Calculated properties

Within r2SCAN, delta-yttrium dihydride (Fm-3m) is found to have a volume of 11.7 Å³/atom. Experimentally, it has a volume of 12.02 Å³/atom (diffraction). Mn3SeS2 (Cmcm) was studied in HSE06, where its volume equals 18.4 Å³/atom. Within r2SCAN+U+rVV10, Ag2Mn3Cl8 (C2/m) is found to have a volume of 22.6 Å³/atom. Within r2SCANh, Sr₃SnTeS₇ (P6₃) is found to have a volume of 28.8 Å³/atom. Within r2SCAN, Mn2ZrN4 (Fd-3m) is found to have a volume of 10.9 Å³/atom. Ac2NiVO6 (C2/m) was studied in r2SCAN+U, where its volume equals 12.4 Å³/atom. LaAcMo₂N₆ (Cm) was studied in r2SCAN+D4, where its volume equals 13.5 Å³/atom. U₂O₂S (P-3m1) was studied in r2SCAN, where its volume equals 17.8 Å³/atom. Within PBE, In2S3 (Pmmn) is found to have a volume of 30.3 Å³/atom. In the lab, In2S3 (R-3c) shows a volume of 21.83 Å³/atom (diffraction). SrCeN₂ (Pmmn) was studied in r2SCAN, where its volume equals 17.2 Å³/atom. Measurements on SrCeN2 (R-3m) find a volume of 17.00 Å³/atom (diffraction). Within r2SCAN, LiCrVO₄ (Imma) is found to have a volume of 9.9 Å³/atom. Ca₂PbCl₆ (Immm) was studied in r2SCAN+rVV10, where its volume equals 25.8 Å³/atom. Within PBE, ThTe (Pm-3m) is found to have a volume of 28.6 Å³/atom. As measured, it has a volume of 28.27 Å³/atom (diffraction). BaCuSF (P4/nmm) was studied in r2SCANh, where its volume equals 19.0 Å³/atom. Within r2SCAN+D4, (PCl₄)(Cl₂)(Br₃) (P1) is found to have a volume of 31.6 Å³/atom. Within r2SCAN, Ba4Bi2O (I4mm) is found to have a volume of 37.9 Å³/atom. NiMnTe (F-43m) was studied in r2SCAN, where its volume equals 17.9 Å³/atom. NaCuCdS₂ (P3m1) was studied in r2SCAN, where its volume equals 20.0 Å³/atom. NdPd2O4 (I41/a) was studied in PBE, where its volume equals 12.9 Å³/atom. CaMgMnBi₂ (P-3m1) was studied in r2SCAN, where its volume equals 29.2 Å³/atom. Cs₃TiCl₄F₂ (I4/mmm) was studied in PBE, where its volume equals 32.5 Å³/atom. Within PBE, AcAuZn (P63/mmc) is found to have a volume of 25.8 Å³/atom. Within PBE, UPt₄In (F-43m) is found to have a volume of 18.6 Å³/atom. Ba₂MgP₂ (Cmc2₁) was studied in HSE06, where its volume equals 30.4 Å³/atom. LiMnS2 (Pnnm) was studied in r2SCAN, where its volume equals 16.3 Å³/atom. MoO(OH) (Pmn2₁) was studied in r2SCAN, where its volume equals 8.9 Å³/atom. Within HSE06, TlRu(SO4)2 (C2/m) is found to have a volume of 14.9 Å³/atom. LiMn₂O₃(OH)₃ (Cm) was studied in r2SCAN, where its volume equals 8.2 Å³/atom. Within r2SCAN+rVV10, ordered YBiTe₂.₅Se₀.₅ (R-3m) is found to have a volume of 33.6 Å³/atom. KMgInAs₂ (P3m1) was studied in HSEsol, where its volume equals 26.8 Å³/atom. LuPtSi2 (Immm) was studied in r2SCAN, where its volume equals 17.4 Å³/atom. Within r2SCAN+rVV10, ordered Np₂Se₃.₅S₁.₅ (Pm) is found to have a volume of 22.2 Å³/atom.